Simulation summary

Compound; Symmetry; Case; Method; Remark; Result; expt.
CO2; C2; -1.5% biaxial strain in the (001) plane; GGA-PBEsol; -; "distance from carbon to the furthest atom in its first coordination sphere 1.413 angstrom; strain perpendicular to the (001) plane 1.027 %"; -
ZrSr2O4; Pbam, #55; (010)-plane biaxial strain: -0.5%; AM05; -; theoretical Eg 3.6 eV; -
Ga2AsP; P21/m; -; GGA-PBE; -; heat of formation -0.2 eV/atom; -
AlGa6InN8; Pm, #6; +1% (010) biaxial strain, out-of-plane dimension fixed; PET-OMat-S (machine-learned potential); -; "strain energy 2.922 meV atom⁻¹; average in-plane normal stress (+ tensile, − compressive) 3.801 GPa"; -
Ga2TeSe; R3m, #160; -; PET-OMat-S+D3(BJ) (machine-learned potential); without LO-TO splitting; ω_max(Γ) 285 cm^-1; -
V2CoP2; Pnnm; -; GGA-PBE; -; volume 12 Å³ per atom; -
WNbS3Te; Pmm2, #25; uniaxial strain ∥ [001]: +2.4%; PBE+D3(BJ); -; "strain energy 2.849 meV atom⁻¹; uniaxial stress (+ tensile, − compressive) 2.221 GPa"; -
SnTiS2Se2; P3m1, #156; -; LAK; doubtful: the gap is so narrow that the bands may be inverted; average electron effective mass 0.97 mₑ; -
CrPdO2; C2/m, #12; uniaxial strain ∥ [010]: +3%; DFT-LDA; -; "distance from chromium to the furthest atom in its first coordination sphere 1.946 angstrom; mean transverse strain ε_trans -0.732 %"; -
In2ScN3; Cmc21, #36; uniaxial strain ∥ [001]: -1%; r2SCAN meta-GGA; -; volume 15 Å³ per atom; -
hexagonal-diamond Ge; P63/mmc, #194; -; SevenNet-l3i5 (machine-learned potential); -; volume 24 Å³ per atom; Ge (Fd-3m): volume = 22.63 Å³/atom (298 K, diffraction)
Sn2GeSiO8; P2/m, #10; (001)-plane biaxial strain: +4.5%; HSE06@PBE; -; theoretical Eg 2.7 eV; -
C11b WSi2; -; -; GGA-PBE; -; compression modulus 219 GPa; bulk modulus = 222 GPa
Sn2SSe3; P3m1, #156; +2% (0001) biaxial strain, out-of-plane dimension fixed; PBE+D3(BJ); -; theoretical Eg 0.5 eV; -
GaIn6As7; R3m, #160; -; SevenNet-0 (machine-learned potential); -; volume 29 Å³ per atom; -
MoW; Cmmm, #65; (010)-plane biaxial strain: -0.75%; GGA-PBE; -; "distance from tungsten to the furthest atom in its first coordination sphere 2.752 angstrom; strain perpendicular to the (010) plane 0.693 %"; -
TiHfO4; P21, #4; -; HSE06 hybrid DFT; -; theoretical Eg 4.3 eV; TiHfO4 (orthorhombic, Pbcn): optical gap = 3.42 eV (film, as deposited, indirect allowed transition, XPS Hf:Ti 0.48:0.52, optical absorption)
HgCo2Ti; Fm-3m, #225; -; GGA-PBE; -; "Hill-averaged Poisson ratio 0.375; aggregate compressional wave velocity VP 4.618 km/s; transverse sound velocity vt of the polycrystalline aggregate 2.065 km/s; θD from the mean sound velocity 288.1 K"; -
Ti2ZrHf3N6; Pm, #6; -; RPBE; doubtful: it includes the strain energy of another functional's geometry; heat of formation -1.7 eV/atom; -
Al2In2SbAs3; R3m, #160; -; PET-OMat-S (machine-learned potential); -; compression modulus 51 GPa; -
CdPd2Pt; C2/m, #12; +2.25% (100) biaxial strain, out-of-plane dimension fixed; GGA-PBE; -; "average DOS within approximately ±0.2 eV of the Fermi level 0.875 states/eV per atom; avg. Fermi velocity vF 3.178 10⁵ m/s"; -
Y2Ge2Te5; P3m1, #156; P3m1 site ordering, fraction of unlike pairs = 43%; optB88-vdW; doubtful: it includes the strain energy of another functional's geometry; configurational energy relative to the ordered P-3m1 structure containing 29% unlike pairs 11.65 meV atom⁻¹; -
Zn2Cd2S3Se; Pm, #6; -; HSE06@PBE; -; theoretical Eg 1.8 eV; -
Co2NiCu2; Imm2; -; MACE-MPA-0 (machine-learned potential); -; heat of formation 0.1 eV/atom; -